Simulation summary

According to DFT-r2SCAN, YPt₂Ga₂ in #139 has a width of the spectral range with hyperbolic behavior of 0.00 eV, a chroma C* of 27, a L* colour parameter of 82, a CIELAB a* of 6, a CIE 1976 colour parameter b* of 27 and a plasma energy (minimum over polarisation directions) of 5.33 eV.
At the r2SCAN, of the electrons alone, at long wavelengths level, YCuTe2 in P3m1 shows a refractive index (RI) of 3.255 and an optical anisotropy Δn of 0.036.
According to r2SCAN+rVV10, SrHg₃ in #127 has a ΔEf of -0.44 eV per atom.
At the DFT-r2SCAN level, Ti₃CO in #160 shows a magnetization M of 0.00 μ_B/atom.
At the DFT-r2SCAN level, B20 ReSi shows a density of 13.13 g/cm³, a ΔE vs. competing phases of 52 meV atom⁻¹, a cohesive energy per atom of 6.40 eV per atom and a density of states at the Fermi level of 0.62 per eV per atom. Experimentally, it has a density of 13.04 g/cm³ (X-ray).
According to DFT-PBEsol, wurtzite MgS has a magnetization M of 0.00 μ_B/atom.
According to PBEsol, at 300 K with vibrations, BaSn₂ in #164 has a PBEsol volume at room temperature including vibrational effects of 34.83 Å³ per atom. Experiment gives BaSn2 (P-3m1) a volume of 34.65 Å³/atom (293 K, diffraction).
At the DFT-r2SCAN level, NaAuS2 in C2/m shows a V/N of 22.8 Å³ per atom.
According to r2SCAN+rVV10, Cu₄ZrTe₄ in #215 has an average electron effective mass of 1.01 m0.
At the r2SCAN+D4 level, SbOBr in #62 shows a density of 4.85 g/cm³ and a ΔE vs. competing phases of 21 meV atom⁻¹.
At the DFT-HSE06 level, NaHg₂AlBr₆ in #1 shows a theoretical minimum direct energy gap of 4.05 eV.
At the r2SCAN+rVV10 level, Li4Ge4Te3Se3 in Cm shows a density of 4.92 g/cm³, a ΔE vs. competing phases of 62 meV atom⁻¹ and a cohesive energy per atom of 3.36 eV per atom.